ScGeTe3 (P21/m) by r2SCAN+rVV10 → ΔE for the lowest-energy site swap of two unlike atoms 0.02 eV
Ba3Rh4Sn4 (I-43m) by r²SCAN → formation enthalpy -0.67 eV per atom
margarosanite (Ca2PbSi3O9) by r2SCAN+rVV10 → energy separation to the next conduction band at the CBM 0.62 eV, minimum splitting between the top two valence bands near the VBM 0.02 eV, hole effective mass in the lightest direction 2.77 m₀, largest principal effective mass of holes 14.13 m₀, absolute VBM offset between spin channels 0.00 eV, energy separation to the next band at the valence band maximum 0.10 eV
Rb2ZrTe3 (P21/c) by HSE06 → calculated E_gap 0.77 eV
AgCuCdSiS4 (I-4) by r²SCAN → density 4.45 g/cm³, decomposition energy ΔE_d (compound minus competing phases) 11 meV/atom, cohesive energy (E_coh) 3.63 eV per atom
Ca7NiMo8O32 (P1) by r2SCANh → mean atomic volume 12.7 Å³/atom
InCr(BO3)2 (R-3), bands: r2scan, kelvin: 600 by r2SCAN+DMFT on the frontier bands at 600 K, paramagnetic → paramagnetic gap from DMFT on the frontier bands 6.1 eV, persistent local magnetic moment along one axis in the paramagnetic state (frontier-band DMFT) 3 μ_B
MgHgTe2 (R3m) by HSE06 → calculated E_gap 0.98 eV
In24NbAs7O56 (C2) by r²SCAN → density 6.99 g/cm³, decomposition energy ΔE_d (compound minus competing phases) 32 meV/atom, cohesive energy (E_coh) 4.48 eV per atom
smithsonite (zinc(II) carbonate) by HSE06 → mean atomic volume 9.5 Å³/atom [experimental value: volume = 9.39 Å³/atom (diffraction)]
Ag2HgSnTe3S (0 1 0) surface (P1) by r2SCAN+rVV10 → surface formation energy 0.35 J/m2
Sr2CoGe2O7 (1 0 1) surface (P-421m) by r2SCAN+U (remark: with the H2O split) → H2O adsorption energy at a metal or metalloid cation site -1.24 eV, adsorption energy difference (H2O minus NH3) at a metal or metalloid cation site 0.09 eV
antiperovskite Sr3PbO (Pm-3m) by RPBE (remark: +4.04 eV on another face) → RPBE adsorption energy of C 3.75 eV
Ca8Y7Bi8ZrSe32 (C2/m) by r²SCAN → maximum atomic magnetic moment μ_max 0.46 μ_B, μ_0M 0.00 T, E(lowest non-FM order) − E(FM) -7 meV per magnetic atom
ZnAlON (P3m1) by r²SCAN → density 4.63 g/cm³, decomposition energy ΔE_d (compound minus competing phases) 6 meV/atom, cohesive energy (E_coh) 4.86 eV per atom
iron(II) pyroborate (P-1) by r²SCAN → density 3.94 g/cm³, decomposition energy ΔE_d (compound minus competing phases) 72 meV/atom, cohesive energy (E_coh) 5.98 eV per atom